First-principles data

[MACE-MPA-0 (machine-learned potential)] LaYAl2O6 (space group I-42m): min. optical phonon freq. at Γ (imag. as negative) = -138.6 cm^-1
[MACE-MPA-0 (machine-learned potential)] LaIr3Ge2 (space group P6/mmm, No. 191), uniaxially strained by +1.5% along [1-100] (remark: without LO-TO splitting): maximum zone-center phonon frequency (no LO-TO splitting) = 228 cm^-1
[vdW-DF-C09] α-cesium lead bromide: calculated band-gap energy = 1.51 eV
[PBEsol] Al2SbAs (space group P-4m2, No. 115), in the unit cell of Ga2SbAs (remark: doubtful): isotropic Poisson ratio (VRH) = 0.285
[PBE] LaPd2Ge2 (space group I4/mmm, No. 139): DOS within ~0.2 eV of EF = 0.566 states/eV per atom
[HSE06] MgPb3Se2Te2 (space group P3m1): calculated minimum direct band gap = 1.465 eV
[PBE] Sn7Ge3Si2 (space group P3m1), -0.8% uniaxial strain along [1-100]: a-axis length = 4.392 Å, c-axis length = 21.72 Å, density = 5.026 g cm⁻³, average nearest-neighbor distance ⟨dNN⟩ = 2.631 Å, distance from germanium to the closest atom in its first coordination shell = 2.500 Å, longest Ge–X distance (X = first-shell neighbor) = 2.700 Å
[PBE] Na4Cr4PAs3 (space group Pmm2, No. 25), ε = +2.4% along [001], all other strain components zero: total magnetic moment per atom = 0.76 μ_B/atom
[r2SCAN] Sr4Hf3O10 (space group I4/mmm, No. 139): reciprocal of the direction-averaged inverse hole effective mass = 1.429 m_e
[PBE] cubic strontium titanate, (001)-plane biaxial strain: -2%: calculated band-gap energy = 1.77 eV [experimental value: unstrained SrTiO3 (Pm-3m): band gap = 3.2 eV (bulk)]
[PBEsol] alpha-quartz silica (space group P3221, No. 154), uniaxially strained by +1% along [0001] (remark: without LO-TO splitting): maximum zone-center phonon frequency (no LO-TO splitting) = 1142 cm^-1 [experimental value: unstrained SiO2 (P3221): highest zone-centre phonon = 1157 cm⁻¹ (1.5 K, infrared reflectivity fit)]
[revTPSS] CrVO3 (space group R32) (remark: doubtful: it includes the strain energy of another functional's geometry): formation enthalpy = -2.12 eV per atom
[PBE0] TlGaTi2S6 (space group Pmm2): calculated minimum direct band gap = 2.626 eV
[r2SCAN] HfTa2W2C5 (space group Imm2), +1.2% uniaxial strain along [010]: volume per atom = 11.1 Å^3/atom
[PBE+D3(BJ)] AsCl5 (arsenic pentachloride) (space group P21/c, No. 14) (remark: doubtful): volume per atom = 29.8 Å^3/atom
[PET-MAD-S 1.6+D3(BJ) (machine-learned potential)] W2SSe2Te (space group P3m1), P3m1 order with 5% unlike pairs: volume per atom = 21.0 Å^3/atom
[PBEsol] hexagonal close-packed ruthenium: a-axis length = 2.690 Å, c-axis length = 4.251 Å, density = 12.60 g cm⁻³, average nearest-neighbor distance ⟨dNN⟩ = 2.632 Å, distance from ruthenium to the closest atom in its first coordination shell = 2.632 Å, longest Ru–X distance (X = first-shell neighbor) = 2.690 Å [experimental value: a = 2.706 Å (close-packed hexagonal, 298 K), density = 12.41 g/cm³ (hcp, 298 K, uncertain)]
[PBEsol] Mo2Re (space group Fmmm, No. 69), +2% biaxial strain in (001), no Poisson relaxation: average nearest-neighbor distance ⟨dNN⟩ = 2.703 Å, distance from molybdenum to the closest atom in its first coordination shell = 2.703 Å, longest Mo–X distance (X = first-shell neighbor) = 2.748 Å
[PET-OMAD-S+D3(BJ) (machine-learned potential)] MgZnO2 (space group P3m1, No. 156): volume per atom = 11.6 Å^3/atom
[SevenNet-0 (machine-learned potential)] CuO (cupric oxide) (space group R-3m, No. 166), in the unit cell of NiO: maximum zone-centre vibrational frequency of the computational cell = 313.0 cm^-1
[TPSS] HgZnSe2 (space group P3m1, No. 156), (10-10)-plane biaxial strain: -0.8%: volume per atom = 26.5 Å^3/atom
[PBE+U] CsFeZrO4 (space group Imm2, No. 44): highest spin moment of any atom = 4.190 μ_B
[GW (G0W0 from PBEsol)] GaAlAs2 (space group P3m1, No. 156): calculated minimum direct band gap = 1.520 eV
[r2SCAN+D3(BJ)] Ga4P3As (space group Cm, No. 8): calculated band-gap energy = 1.76 eV [experimental value: GaP0.75As0.25 (alloy, F-43m): band gap = 2.12 eV (300 K, indirect, single-crystal epitaxial film, optical measurement)]